rubidium calcium manganese antimonide (RbCaMn<sub>4</sub>Sb<sub>4</sub>) in P4/mmm / PBE / atomic volume: 26.2 Å³ per atom
BaSrRu2O6 in P4/mmm / PBE / atomic volume: 12.9 Å³ per atom
cubic sodium tantalate in Pm-3m / PET-OMAD-S (machine-learned potential) / atomic volume: 12.3 Å³ per atom; vs expt.: volume 12.15 Å³/atom (diffraction)
In2Al2AsSb3 in Pmm2 / SevenNet-l3i5 (machine-learned potential) / atomic volume: 31.4 Å³ per atom
ZnHgSeTe in R3m / Stillinger-Weber (force field) / atomic volume: 27.7 Å³ per atom
indium scandium aluminum nitride (In<sub>2</sub>ScAlN<sub>4</sub>) in Cm, uniaxially strained by +1% along [100] / PET-OMat-S (machine-learned potential) / atomic volume: 14.3 Å³ per atom
Ruddlesden-Popper Sr<sub>2</sub>MoO<sub>4</sub> / CHGNet 0.3.0 (machine-learned potential) / atomic volume: 15.0 Å³ per atom
RuIn3 in P42/mnm, +3.6% biaxial strain in the (001) plane / r2SCAN / atomic volume: 23.2 Å³ per atom
Fe3Pt3PdNi5 in Pm, +0.5% uniaxial strain along [100] / EAM (force field) / atomic volume: 12.2 Å³ per atom
benitoite-type BaTiSi<sub>3</sub>O<sub>9</sub>, ε<sub>biax</sub> = -1% in the (10-10) plane / rigid-ion Morse (force field) / atomic volume: 13.6 Å³ per atom; vs expt.: unstrained BaTiSi3O9 (P-6c2): volume 13.31 Å³/atom (diffraction)
Ga<sub>2</sub>Al<sub>2</sub>SbPAs<sub>2</sub> in Aem2, ε<sub>biax</sub> = -4.5% in the (010) plane / WC / atomic volume: 22.3 Å³ per atom
Sr2MgWO6 in I4/m, -1% biaxial strain in the (001) plane / r2SCAN / atomic volume: 12.2 Å³ per atom
indium gallium phosphide (In<sub>3</sub>GaP<sub>4</sub>) in Amm2, chemically ordered, C2 / PBEsol / atomic volume: 24.0 Å³ per atom
SnSi<sub>2</sub>C<sub>3</sub> in Cm / PBE / atomic volume: 12.3 Å³ per atom
1T-Sc2CCl2 in P-3m1 / LDA / atomic volume: 16.9 Å³ per atom
InPb4Te5 in I4/mmm, -2% uniaxial strain along [100] / MACE-MPA-0 (machine-learned potential) / atomic volume: 34.4 Å³ per atom